Calculations on Al3AuLa (I4mm, no. 107) with PBE yield an a-axis length of 4.388 Å and a lattice constant c of 10.94 Å. In experiments on Al3AuLa (I4mm), a = 4.366 Å (295 K).
With r²SCAN, we obtain for CoHfNiSi2(100) surface (P4/nmm, no. 129) (5.5 Å thick film) an electronic DOS in a window of about ±0.2 eV centered on the Fermi energy of 0.884 states/eV per atom.
Calculations on Zr substituting for Ba in BaN2 (C2/c) (12.5% Zr) with r²SCAN yield an a-axis length of 7.066 Å, a b-axis length of 4.426 Å, a lattice constant c of 7.028 Å, an average nearest-neighbor distance at the 10-coordinate dopant site of 2.722 Å and a change in cell volume per atom of -3.672 %.
With PBE, we obtain for Mg4O7Zn3 (C2/m, no. 12) a computed max. energy gap near EF of 2.074 eV and a computed HOMO-LUMO gap of 2.074 eV.
Calculations on a sheet of ScGeBiTe4 (R3m) (1 layer) with HSE06 (remark: doubtful) yield an ionization potential (IP) of 6.07 eV.
Calculations on chalcopyrite AlCuTe2(110) surface (6.4 Å thick film) with PBE+D3(BJ) yield an ionization potential (IP) of 5.04 eV.
Calculations on Cd2F6Hg(100) surface (Immm, no. 71) (3.8 Å thick film) with PBEsol yield a mean distance to the closest neighbouring atom of 2.256 Å, a film thickness (nucleus to nucleus) of 2.103 Å and a minimum interatomic distance of 2.231 Å.
Calculations on C49 Si2Zr with PBE yield an a-axis length of 3.705 Å, a b-axis length of 14.80 Å, a lattice constant c of 3.679 Å, a density ρ of 4.854 g/cm^3, a mean distance to the closest neighbouring atom of 2.584 Å and a minimum interatomic distance of 2.418 Å. Experiment gives it a = 3.706, b = 14.735, c = 3.672 Å (diffraction, on the paper's own axes) and a density of 4.9 g/cm³ (C49, x-ray).
Calculations on a zinc atom occupying a platinum lattice site in pyrite-type Bi2Pt (Pa-3, no. 205) (doped with 12.5% zinc) with PBE yield an a-axis length of 6.860 Å, an average nearest-neighbor distance at the 6-coordinate dopant site of 2.889 Å and a change in cell volume per atom of 0.899 %.
Calculations on ordered LiMg0.5Cd0.5(110) surface (Fm-3m, no. 225) (11.8 Å thick film) with PET-MAD-S 1.6 (machine-learned potential) yield a surface energy σ of 0.71 J/m2.
With LDA, we obtain for Si substituting for P (site 2 of 5) in Ga4Al4P5As3 (Cm) (1 in 10) (remark: doubtful: it includes the strain energy of another functional's geometry) an energy of substitution of 2.05 eV.
Calculations on a sheet of SnHfO3 (R-3) (1 layer) with LDA yield a computed smallest direct gap of 3.757 eV.
With r²SCAN, we obtain for a substitutional cadmium dopant in Al (site fraction 1/27) an electronic DOS in a window of about ±0.4 eV centered on the Fermi energy of 0.353 states/eV per atom.
With r²SCAN, we obtain for a neutral Si vacancy in sillimanite (Al2SiO5) (Pnma) (32-atom cell, from the pure elements) an E_f of 15.27 eV.
Calculations on the neutral silicon vacancy in NiSiTa (F-43m, no. 216) (supercell size: 24 atoms, reference: pure elements) with PBE (remark: doubtful: it includes the strain energy of another functional's geometry) yield an E_f of 1.68 eV.
With r2SCAN+D3(BJ), we obtain for Ge(001) surface (H-capped slab of thickness 12.8 Å) a conduction band minimum below the vacuum level of 3.45 eV.
With HSE06@PBE, we obtain for monoclinic HfO2(001) surface (7.8 Å thick film) an ionization potential (IP) of 8.46 eV.
Calculations on ordered In0.5Ga0.5As0.375P0.625 (Amm2, no. 38) with PET-OMAD-S+D3(BJ) (machine-learned potential) yield a formation energy per atom of -0.22 eV per atom.
Calculations on the neutral yttrium vacancy in AlB2-type Si2Y (24-atom cell, Y-rich growth conditions) with PW91 (remark: doubtful: it includes the strain energy of another functional's geometry) yield an E_f of 3.05 eV.
With MACE-MPA-0 (machine-learned potential), we obtain for a neutral Fe vacancy (12-fold site) in tetragonal Fe2As (P4/nmm) (24-atom cell, As-rich) an E_f of 0.26 eV.
Calculations on AlN(10-10) surface (10.8 Å thick film) with r²SCAN yield a conduction band minimum below the vacuum level of 2.62 eV. As measured, AlN (wurtzite, P63mc) has an electron affinity of 1.9 eV (298 K).
Calculations on Al5Cu (P2/m, no. 10) with EAM (force field) yield an atomic volume of 14.5 Å³/atom.
Calculations on a (110) film of NiAl (about 8 Å thick, with Ga for the outermost Al) with revPBE yield a work function φ of 4.62 eV.
With PET-OMat-S (machine-learned potential), we obtain for GeSi4Sn (P3m1, no. 156) a formation energy per atom of 0.10 eV per atom.
Calculations on Co2Fe2Ni (Imm2, no. 44) with PBEsol (remark: doubtful: it includes the strain energy of another functional's geometry) yield a formation energy per atom of 0.04 eV per atom.
Calculations on a neutral hydrogen interstitial defect in SiTi (Cmmm, no. 65) (32-atom cell, Ti-rich growth conditions) with RPBE (remark: doubtful: it includes the strain energy of another functional's geometry) yield an E_f of 0.84 eV.
With r²SCAN, we obtain for the neutral hafnium vacancy (next to 6 C) in C3Hf4N (Pm-3m, no. 221) (simulation box of 32 atoms) an average outward displacement of the defect's nearest neighbors of 0.075 Å and a largest host-atom relaxation distance of 0.075 Å.
Calculations on AlO3Ti (R3c, no. 161) with LAK yield a computed band-gap energy of 0.00 eV.
With TPSS, we obtain for Mo5Ti (P4/mmm, no. 123) an electronic DOS in a window of about ±0.4 eV centered on the Fermi energy of 0.633 states/eV per atom.
Calculations on MnP(100) surface (Pnma, no. 62) (10.3 Å thick film) with PBEsol yield a total magnetic moment per atom of 0.77 μ_B/atom.
With PBEsol, we obtain for ordered CdTe0.375S0.125Se0.5 (R3m, no. 160) a formation energy per atom of -0.48 eV per atom.
Calculations on Al7Ni (P-6m2, no. 187) with EAM (force field) (remark: doubtful: it relaxed to a cell whose proportions differ from the given one's by over 8%; without LO-TO splitting) yield a highest-frequency Γ mode without LO–TO splitting of 332 1/cm.